Computed values

[PBE] NiSi2 (Fm-3m): volume per atom = 13.5 Å³/atom; vs measured: volume 13.17 Å³/atom (diffraction)
[PBE] Ti3W3ZrHfSi8 (Pmm2), +2.4% equibiaxial strain in (001), other strain components zero (remark: doubtful): strain energy = 21.02 meV atom⁻¹
[rigid-ion Morse (force field)] cubic BaZrO3 (Pm-3m), -2.4% uniaxial strain along [111]: lowest Γ-point phonon frequency excluding acoustic modes (imaginary reported as negative) = 131.6 1/cm
[SCAN] LiRbO (P6_3/mmc): harmonic average of the effective mass of holes over crystal directions = 1.669 m_0
[PBEsol] Cd2HgSeTe2 (I-4m2): unit-cell parameter a = 4.522 Å, length of lattice vector c = 18.95 Å, mass density = 6.510 g/cm³, mean distance to the closest neighbouring atom = 2.737 Å
[PBEsol+U] CaFeSi2O6 (C2/c), -1.5% uniaxial strain along [001]: highest spin moment of any atom = 3.678 μB
[PBE] K2NaMnAs2 (Ibam): unit-cell parameter a = 6.953 Å, unit-cell edge length b = 14.83 Å, length of lattice vector c = 6.587 Å
[MACE-MPA-0+D3(BJ) (machine-learned potential)] K2Hg2PSb (P-6m2): formation energy from the elements = -0.27 eV per atom